Calculated properties

Compound & Space group & System & lab value & Functional & Remark & Result \\
\hline
orthorhombic NaReO4 & Cmcm & - & - & HSE & - & calculated smallest direct gap 5.91 eV \\
triclinic AuCl2 & P-1 & - & - & HSE & - & calculated smallest direct gap 1.83 eV \\
cubic H2SiO2 & P4_332 & - & - & r²SCAN & - & calculated smallest direct gap 7.60 eV \\
tetragonal CdTe & P4/nmm & - & CdTe (cubic, F-43m): band gap 1.44 eV (direct) & HSE & - & calculated smallest direct gap 1.19 eV \\
orthorhombic Li3NbO4 & Pmn2_1 & - & - & HSE & - & calculated smallest direct gap 7.27 eV; density ρ 3.28 g/cm³ \\
monoclinic OsAsTe & P2_1/c & - & - & HSE & - & calculated smallest direct gap 2.20 eV \\
NpF4 & I422 & - & NpF4 (monoclinic, ZrF4 type, C2/c): density 6.8 g/cm³ & HSE & - & calculated smallest direct gap 3.90 eV; density ρ 7.47 g/cm³ \\
monoclinic RbNiO2 & C2/m & - & - & r²SCAN & - & calculated smallest direct gap 0.89 eV \\
B1 PbTe & - & - & smallest direct gap 0.32 eV (rocksalt, 300 K, direct) & HSE & - & calculated smallest direct gap 1.20 eV \\
CsPbAs & C2/m & - & - & HSE & - & calculated smallest direct gap 0.95 eV \\
tetragonal AcCrHO2 & P4_2/mnm & - & - & r2SCAN+rVV10 & - & calculated smallest direct gap 0.84 eV \\
trigonal Li5BeAsS2 & P3m1 & - & - & HSE & - & calculated smallest direct gap 3.58 eV \\
cubic Cs2TlAlF6 & Fm-3m & - & - & HSE & - & calculated smallest direct gap 7.05 eV; density ρ 5.32 g/cm³; ΔE vs. competing phases -14 meV/atom \\
orthorhombic Cs2SiP2 & Ibam & - & - & r²SCAN & - & calculated smallest direct gap 1.96 eV \\
orthorhombic LaCu3S3 & Cmcm & - & - & GGA-PBE & - & calculated smallest direct gap 0.82 eV \\
orthorhombic Rb2TiO3 & Cmcm & no spin & - & r²SCAN & - & calculated smallest direct gap 4.06 eV \\
orthorhombic SrY2O4 & Cmcm & - & SrY2O4 (Pnma): band gap 6.1 eV (vacuum-ultraviolet reflectance) & r2SCAN+U & - & calculated smallest direct gap 3.73 eV \\
rhombohedral Mg3TeO6 & R3 & - & - & HSE & - & calculated smallest direct gap 5.20 eV \\
Bi2WO6 & Aea2 & - & - & HSE & - & calculated smallest direct gap 3.31 eV \\
cubic Cs2MnCl6 & Fm-3m & - & - & GGA-PBE & - & calculated smallest direct gap 1.60 eV \\
monoclinic CsAl2F7 & P2/m & - & - & r2SCAN0 & - & calculated smallest direct gap 10.72 eV; density ρ 3.62 g/cm³; ΔE vs. competing phases 39 meV/atom \\
Cu2ZnGeTe4 & I-4 & - & Cu2ZnGeTe4 (stannite, I-42m): density 6.067 g/cm³ (300 K, X-ray) & HSEsol & - & calculated smallest direct gap 0.85 eV; density ρ 6.07 g/cm³; ΔE vs. competing phases -9 meV/atom \\
tetragonal Li2MnOTe & P4/mmm & - & - & GGA-PBE & - & calculated smallest direct gap 0.44 eV \\
rhombohedral Ag3VO4 & R3m & - & - & r²SCAN & - & calculated smallest direct gap 1.73 eV \\
tetragonal BaHgSe2 & I4/mcm & - & BaHgSe2 (Pmc21): band gap 1.56 eV (optical diffuse reflectance spectroscopy) & HSE & - & calculated smallest direct gap 2.42 eV \\
orthorhombic Cu2ZnGeSe4 & Pmn2_1 & - & Cu2ZnGeSe4 (I-4): band gap 1.38 eV (powder, diffuse reflectance) & HSE & - & calculated smallest direct gap 0.94 eV \\
YAuS2 & R-3m & - & - & HSE & - & calculated smallest direct gap 2.60 eV \\
Cu2SiSe2S & Cc & - & - & HSE & - & calculated smallest direct gap 1.84 eV; density ρ 4.77 g/cm³; ΔE vs. competing phases -3 meV/atom \\
monoclinic Li5Tm3Mg2N6 & C2/m & - & - & r²SCAN & 4f levels left out & calculated smallest direct gap 2.82 eV \\
monoclinic Na2Ge3P3 & C2/m & - & - & HSE & - & calculated smallest direct gap 2.07 eV \\
hexagonal KCr2SbO6 & P6_322 & - & - & r²SCAN & - & calculated smallest direct gap 1.49 eV \\
BaMgAs2S5 & C2 & - & - & HSE & - & calculated smallest direct gap 3.36 eV \\